Calculated properties

Ti4GaB2S in #187 | AM05 | density of states within about 0.2 eV of the Fermi level: 0.538 states/eV per atom
LaLuS3 in #63 | MACE-MPA-0 (machine-learned potential) | lowest optical phonon at the zone centre (negative if imaginary): 51.03 cm⁻¹
HfNbC2 in P4/mmm | DFT (PBEsol) | elastic constant C13: 119.0 GPa | elastic constant C33: 632.3 GPa | elastic constant C44: 181.1 GPa | Poisson's ratio (Hill average): 0.210 | longitudinal speed of sound in a polycrystal: 7.294 km/s | transverse speed of sound in a polycrystal: 4.420 km/s
BaB2HfO6 in #148 | MS1 | volume: 13.1 Å³/atom; vs observed: BaB2HfO6 (R3c): volume = 13.00 Å³/atom (295 K, diffraction)
SrCa2NSb in #123 | PET-OMAD-S+D3(BJ) (machine-learned potential) | shear modulus (Hill average): 53.18 GPa | Young's modulus (Hill average): 123.7 GPa | elastic constant C11: 136.9 GPa | elastic constant C12: 31.73 GPa | elastic constant C13: 19.84 GPa | elastic constant C33: 135.3 GPa
CaCuO2 in #123, uniaxial [110] strain of +0.75% | DFT (PBEsol) | volume: 11.5 Å³/atom
CaPdP2O6 in #146 | DFT (PBEsol) | formation energy: -1.90 eV/atom
HfSi4C3Ge2 in Cm | PET-OMAD-S (machine-learned potential) | lowest optical phonon at the zone centre (negative if imaginary): 60.50 cm⁻¹